DFT results

PBEsol predicts that hexagonal VBaSe3 [P6_3/mmc] (+2% (0001) biaxial strain, out-of-plane dimension fixed) (remark: doubtful: the k-mesh, or the interpolation on it, may be too coarse) has a largest single-site spin moment (m_max) of 1.032 μB. r²SCAN gives VHfO4 [P-4m2] (fixed HfSnO4 cell) a largest single-site spin moment (m_max) of 1.126 μB. r²SCAN predicts that CrNbO4 [Cmcm] (on the lattice of CrVO4) has a largest single-site spin moment (m_max) of 2.822 μB. PBE predicts that NiPt6B3 [Cm] has a largest single-site spin moment (m_max) of 0.000 μB. PBE+U gives Rh20GdCa3Sb6 [R3m] a largest single-site spin moment (m_max) of 6.890 μB. PBE+U predicts that Sn3CrRbO8 [Cm] has a largest single-site spin moment (m_max) of 2.960 μB. PBEsol gives NiFeO2 [C2/m] a largest single-site spin moment (m_max) of 3.307 μB. r²SCAN predicts that VCu2NaF7 [C2/m] has a largest single-site spin moment (m_max) of 1.860 μB. PBE gives Y2Ni3Ge3Si2 [Ibam] a largest single-site spin moment (m_max) of 0.000 μB. revPBE gives CoNiTi2O6 [R3] a largest single-site spin moment (m_max) of 2.458 μB. RPBE gives MnAs2O6 [P-31m] a largest single-site spin moment (m_max) of 4.628 μB. PBE+U gives Mn2Sr2O5 [Pbam] ((010) plane strained biaxially by +0.75%) (remark: not the ground state) a largest single-site spin moment (m_max) of 3.817 μB. Experiment gives Mn2Sr2O5 (Pbam) an ordered moment of 3.44 μB (for Mn, at 20 K, by neutron diffraction, on a powder).